## molybdenum selenide (MoSe<sub>2</sub>), two-dimensional crystal, in-plane uniaxial ε = +0.5%, ⊥ shortest lattice translation
Stillinger-Weber (force field) results
remark: without LO-TO splitting
top optical phonon: 403 cm-1

## Na3FeO4 (space group Pmn21)
DFT-LDA results
net moment: 0.38 μB/atom

## Si<sub>6</sub>GeSn<sub>5</sub> (space group P3m1, #156)
GGA-PBEsol results
calculated band gap: 0.00 eV

## Al3GaO6 (space group Cm), -4.5% biaxial strain in the (010) plane
GGA-PBEsol results
lattice constant a: 11.42 Å
lattice constant b: 3.045 Å
lattice constant c: 5.422 Å
density: 4.475 g/cm³
mean distance to the nearest neighbour: 1.763 Å
shortest distance from Ga to its first shell of neighbours: 1.888 Å

## Hf<sub>2</sub>GeSiO<sub>8</sub> (space group I-4, #82)
GGA-PBE results
remark: doubtful
hole mass (harmonic mean over directions): 1.436 m_e

## AlB2-type ZrB<sub>2</sub>
MACE-MPA-0 (machine-learned potential) results
volume: 10.4 Å³/atom
experiment: volume = 10.18 Å³/atom (diffraction)

## HfNbVWO<sub>8</sub> (space group Pmmm, #47)
PET-OMat-S (machine-learned potential) results
lowest optical phonon at the zone centre (negative if imaginary): -412.5 cm⁻¹

## tantalum niobium oxide (TaNb<sub>3</sub>O<sub>8</sub>) (space group Pmmm, #47), +1% biaxial strain parallel to (001)
MACE-MPA-0 (machine-learned potential) results
energy relative to the unstrained cell: 3.063 meV/atom
mean in-plane stress, positive in tension: 3.902 GPa

## ThGa12 (space group Fm-3m)
r²SCAN results
calculated band gap: 0.00 eV

## SiC (space group P3m1, #156), -3% biaxial strain parallel to (10-10)
GGA-PBE results
calculated smallest direct gap: 2.704 eV
experiment: unstrained SiC (cubic, F-43m): smallest direct gap = 6.0 eV (300 K)

## rutile VO2 (space group P42/mnm), +2.4% biaxial strain in the (001) plane
revTPSS results
net moment: 0.33 μB/atom

## C14 Laves phase TiFe<sub>2</sub>, -2% biaxial strain parallel to (11-20)
MACE-MPA-0 (machine-learned potential) results
volume: 12.6 Å³/atom
experiment: unstrained TiFe2 (P63/mmc): volume = 13.00 Å³/atom (diffraction)

## Na<sub>4</sub>Au<sub>2</sub>SbAs (space group Amm2, #38), -0.75% biaxial strain parallel to (100)
PET-OMAD-S (machine-learned potential) results
volume: 23.4 Å³/atom

## W<sub>4</sub>SeTe<sub>7</sub> (space group P3m1, #156)
DFT-LDA results
remark: doubtful: it includes the strain energy of another functional's geometry
energy of formation: -0.14 eV/atom

## PdAuAg6 (space group P4/mmm), -2.4% biaxial strain in the (001) plane, other dimensions held
r²SCAN results
density of states within about 0.2 eV of the Fermi level: 0.203 states/eV per atom
energy relative to the unstrained cell: 16.71 meV/atom
mean in-plane stress, positive in tension: -7.061 GPa

## titanium niobium nitride (TiNbN<sub>2</sub>) (space group P4/mmm, #123)
GGA-PBEsol results
volume: 9.9 Å³/atom